DFT results

tetragonal ZrTiPd2Sn2 (P-4m2), pressurized to 4 GPa; PET-MAD-S 1.6 (machine-learned potential); volume per atom 20 A^3/atom
monoclinic VPtSe2Te2 (P2/m); PBE+D3(BJ); volume per atom 23 A^3/atom
monoclinic PtCoIr2O6 (P2/m); PBE+U; volume per atom 12 A^3/atom
trigonal In3AlGa2P3As3 (P31m), +0.5% (0001) biaxial strain; PBE; volume per atom 25 A^3/atom
tetragonal LaMn2Ge2 (I4/mmm), -4.5% (001) biaxial strain; PBE; volume per atom 18 A^3/atom
wurtzite indium monoarsenide; PET-OMat-S (machine-learned potential); volume per atom 30 A^3/atom [expt.: InAs (F-43m): volume 27.79 Å³/atom (diffraction)]
rhombohedral In5NP4 (R3m); MACE-MPA-0 (machine-learned potential); volume per atom 24 A^3/atom
tetragonal Ta2MnFe (P4/mmm); PET-OMat-S (machine-learned potential); volume per atom 14 A^3/atom
β-elemental tin; PBEsol; volume per atom 27 A^3/atom [expt.: volume 27.06 Å³/atom (298 K, diffraction)]
hexagonal BaVSe3, +3% (0001) biaxial strain; PBE; volume per atom 27 A^3/atom [expt.: unstrained BaVSe3 (P63/mmc): volume 24.87 Å³/atom (diffraction)]
hexagonal CaMg14Nb (P-6m2); r2SCAN+D3(BJ); volume per atom 22 A^3/atom
trigonal Cu2InScO4 (P312); PBE; volume per atom 14 A^3/atom